{"compound": "TbCoGe3 (terbium cobalt germanide)", "space_group": "#65", "method": "r²SCAN", "formation energy [eV/atom]": -0.5}
{"compound": "EuAl2Ge2 (europium aluminum germanide)", "space_group": "#164", "method": "r2SCAN+rVV10", "remark": "the magnetic order is undecided", "maximum on-site magnetic moment [Bohr magnetons]": 6.78, "net magnetization [T]": 0.74, "unsigned degree of spin polarisation at EF [%]": 72, "min(E_non-FM) − EFM [meV per magnetic atom]": 1, "expt.": "saturation moment per atom = 1.4 μB (trigonal CaAl2Si2-type, single crystal, 2 K, isothermal magnetization)"}
{"compound": "WSe2 grown in a hydrogen ambient (10^−3.5 bar, 1100 °C, anion share 0.3) with Ta at a doping level of 10^20.65 cm⁻³ and given a post-growth anneal at 425 °C", "method": "VASP (PBEsol with hybrid band edges)", "log10 hole carrier concentration (cm-3)": 20.65, "acceptor level above the valence band maximum [eV]": 0.158, "log₁₀(solubility/cm⁻³)": 20.84, "supersaturation (μ − μ_sat) [eV]": -0.125}
{"compound": "Ba2Rh3In intermetallic", "space_group": "#194", "method": "r²SCAN", "formation energy [eV/atom]": -0.3}
{"compound": "Ra2Sc2O5 (radium scandium oxide)", "space_group": "#55", "method": "r²SCAN", "formation energy [eV/atom]": -3.3}
{"compound": "unstrained W–20Mo–10Re", "method": "PBE in a virtual crystal", "shear modulus [GPa]": 150, "tetragonal shear modulus C′ [GPa]": 159, "τP [GPa]": 1.25}
{"compound": "NaCa2YO4 (sodium calcium yttrium oxide)", "space_group": "#139", "method": "r²SCAN", "self-trapping energy EST of a hole [eV]": 0.64, "STH level depth [eV]": 1.71}
{"compound": "Pb2O(SO4)", "space_group": "#12", "method": "DD-r2SCANH with spin-orbit coupling", "DD-r2SCANH minimum direct gap minus fundamental gap [eV]": 0.19}
{"compound": "GaAlO3 (gallium aluminum oxide)", "space_group": "#161", "method": "HSE", "calculated Eg^dir [eV]": 5.97, "expt.": "GaAlO3 (alloy, R-3c): band gap = 6.45 eV (film, XPS energy-loss onset)"}
{"compound": "Ti3OsGa5 intermetallic", "space_group": "#189", "system": "interstitial H (H_i)", "method": "r²SCAN", "binding energy (BE) of one additional H atom [eV]": -0.36, "ΔV_rel(H_i) [Å^3]": 2.1, "change in total cell magnetisation on addition of one hydrogen atom [Bohr magnetons]": 0.00}
{"compound": "tetragonal BiOI", "space_group": "P4/nmm", "system": "(001) surface", "method": "r2SCAN+rVV10", "semilocal electron affinity χ = E_vac − EC [eV]": 4.72, "semilocal ionisation potential IP = E_vac − EV [eV]": 6.61}
{"compound": "NbOBrF2", "space_group": "#4", "method": "r2SCAN+rVV10", "mass density [g/cm3]": 3.36, "cohesive energy Ec [eV/atom]": 5.24}